Computed values

[PET-OMat-S (machine-learned potential)] MoTaCN in #157 (remark: without LO-TO splitting): top zone-centre optical mode = 752 cm⁻¹
[vdW-DF] iridium dioxide in #205: V/N = 10 Å3/atom; vs experiment: IrO2 (P42/mnm): volume = 10.68 Å³/atom (diffraction)
[DFT (PBEsol)] RuCuAl2 in Cmmm (remark: without LO-TO splitting): top zone-centre optical mode = 416 cm⁻¹
[DFT (PBEsol)] Hf2RuRh intermetallic in #225: E_form = -0.8 eV/atom
[r2SCAN meta-GGA] NbAgCo4 intermetallic in #216: computed bandgap = 0.0 eV
[DFT (PBEsol)] Na2LiAgBe4Sb4 in C2/m: average electron effective mass = 0.38 m0
[PET-OMat-S+D3(BJ) (machine-learned potential)] scandium yttrium aluminum nitride (Sc2YAl2N5) in #160, biaxially strained by +1.5% in the (0001) plane: E_strain = 7.168 meV per atom, mean biaxial stress (tension positive) = 6.979 GPa
[r²SCAN+SOC] ScZrAg4Ga2 in P-6m2, on the lattice of ScZrPd4Ga2: density of states within about 0.2 eV of the Fermi energy = 0.426 states/eV per atom